Calculated properties

| crystal | space group | system | theory | remark | result | expt. |
|---|---|---|---|---|---|---|
| Lu3C2 | P-3m1 | in the unit cell of Y3C2 | rev-vdW-DF2 | - | electronic density of states near the Fermi level (within about 0.2 eV) 0.405 states/eV per atom | - |
| α-ZnP2 | P43212 | +3% shear strain between [001] and [100] | DD-r2SCANH | - | computed smallest valence-to-conduction band gap at the same k-point 2.355 eV | unstrained ZnP2 (P43212): smallest direct gap 2.46 eV (at an unstated temperature) |
| Zr3MoIn2C2 | P3m1 | - | DFT-PBEsol | - | bulk resistivity at room temperature 30.5 μΩ-cm | - |
| Y3Ru2Ni | P4/mmm | - | DFT-r2SCAN | - | atomic volume 19.4 Å³/atom | - |
| VGeO4 | I-4 | - | DFT-r2SCAN | without LO-TO splitting | highest-frequency Γ mode without LO–TO splitting 908 cm-1 | - |
| ZnIr2Sn2 | P-3m1 | - | DFT-PBEsol | - | E_f -0.20 eV/atom | - |
| CdN6 | C2 | - | PET-OMat-S (machine-learned potential) | - | atomic volume 16.2 Å³/atom | - |
| Si6CSn2Ge3 | C2 | biaxial ε_∥ = -1.6%, (001) plane | SevenNet-0 (machine-learned potential) | - | total energy per atom referenced to zero strain 3.461 meV/atom; average of the two in-plane principal stresses (tension taken as positive) -1.655 GPa | - |
| In5BAs2Sb4 | P3m1 | - | PET-OMat-S (machine-learned potential) | - | E_f 0.13 eV/atom | - |
| BaPdZnAl | R3m | - | DFT-HSE06 | - | elastic constant C13 13.44 GPa; elastic constant C33 80.94 GPa; elastic constant C44 4.24 GPa; Poisson's ratio from the Hill-averaged bulk and shear moduli 0.350; longitudinal sound velocity v_l (polycrystalline) 3.590 km/s; v_t (polycrystal) 1.726 km/s | - |
| Ti3Cu4 | I4/mmm | +1% strain along [001], no Poisson relaxation | HISS | - | net spin moment 0.09 μB/atom | - |
| TaAl | Cmmm | - | DFT-PBEsol | - | electron-phonon coupling parameter 0.250; electronic MFP λ_e (T = 300 K) 15.39 nm | - |
| CrAu5 | Cmmm | biaxial ε_∥ = -0.75%, (001) plane | r2SCAN-L | - | electronic density of states near the Fermi level (within about 0.4 eV) 0.349 states/eV per atom; largest atomic spin magnetic moment 3.805 μ_B | - |
| Cs2Ac2SeS3 | Pm | uniaxial strain ∥ [100]: +0.8% | DFT-r2SCAN | - | total energy per atom referenced to zero strain 0.377 meV/atom; uniaxial stress σ (positive in tension) 0.419 GPa | - |
| H4SnNI3 | R3 | - | DFT-HSE06 | without LO-TO splitting | highest-frequency Γ mode without LO–TO splitting 3439 cm-1 | - |
| HfTa3Pd2Sb6 | Fmm2 | - | HISS | - | computed band gap 0.00 eV | - |
| Mg2ScCu3 | P4/mmm | - | DFT-PBEsol | - | atomic volume 15.6 Å³/atom | - |
| Fe3Ge | Pm-3m | - | mBEEF | - | electronic density of states near the Fermi level (within about 0.2 eV) 0.480 states/eV per atom; Fermi velocity averaged over the Fermi surface 4.636 10⁵ m/s; spin polarization near the Fermi level 8.39 %; largest atomic spin magnetic moment 2.598 μ_B | ordered moment 2.2 μB (for Fe, magnetization and Mossbauer spectroscopy) |
| Sc2Cu3Ga | R-3m | - | DFT (LDA) | doubtful: it includes the strain energy of another functional's geometry | E_f -0.36 eV/atom | - |
| Ca2Os2Ge2C | C2/m | - | DFT-r2SCAN | - | atomic volume 18.2 Å³/atom | - |
| wolframite-type InVO4 | P2/c | biaxial ε_∥ = -0.75%, (100) plane | r2SCAN+SOC | - | total energy per atom referenced to zero strain 1.005 meV/atom; average of the two in-plane principal stresses (tension taken as positive) -1.965 GPa | - |
| MgSc3Co2 | P4/mmm | - | DFT-HSE06 | - | electronic density of states near the Fermi level (within about 0.4 eV) 0.356 states/eV per atom; spin polarization near the Fermi level 54.84 %; largest atomic spin magnetic moment 1.613 μ_B | - |
| K2RbErI6 | R3 | - | DFT-PBEsol | - | mass per unit volume 3.822 g/cm^3; nearest-neighbor distance averaged over all atoms 3.151 angstrom; a-axis lattice constant 8.564 angstrom; c 22.42 angstrom; average distance from the Er site to its 6 nearest neighbors 3.005 angstrom | - |
| Mn4HgSeTe4 | I-4 | - | WC | not the ground state | net spin moment 2.00 μB/atom | - |
| ZnHfN2 | P3m1 | uniaxial strain ∥ [0001]: +4.5% | rev-vdW-DF2 | - | computed band gap 1.99 eV | - |
| TaRhNi2 | P4/mmm | - | N12-SX | - | electronic density of states near the Fermi level (within about 0.2 eV) 0.128 states/eV per atom | - |
| ZrTiPd | Cmcm | - | optB88-vdW | - | atomic volume 18.2 Å³/atom | - |
| Sr2MgLi | P4mm | - | DFT-PBEsol | - | elastic constant C13 10.79 GPa; elastic constant C33 31.01 GPa; elastic constant C44 14.30 GPa; orientationally averaged unscreened plasma frequency 3.220 eV; ab-plane unscreened plasma frequency 3.398 eV; ⟨ρλ⟩ (orientational average) 25.54 10⁻¹⁶ Ω m² | - |
| β-cristobalite SiO2 | I-42d | (100) in-plane biaxial strain of +4.5%, no out-of-plane cell relaxation | PET-MAD-S 1.6+D3(BJ) (machine-learned potential) | - | total energy per atom referenced to zero strain 22.00 meV/atom; average of the two in-plane principal stresses (tension taken as positive) 5.106 GPa | - |
| SrSe | P63/mmc | on the lattice of SrTe | vdW-DF3-opt1 | - | computed band gap 2.05 eV | unstrained SrSe (NaCl type, Fm-3m): optical gap 3.73 eV (300 K, absorption edge) |
| Pt3Au | P4/mmm | - | DFT-r2SCAN | - | a-axis lattice constant 2.813 angstrom; c 7.997 angstrom; mass per unit volume 20.53 g/cm^3; nearest-neighbor distance averaged over all atoms 2.781 angstrom | - |
| Ca4N2ClI | R-3m | - | DFT-PBEsol | - | Debye characteristic temperature from elastic data 398.5 K | - |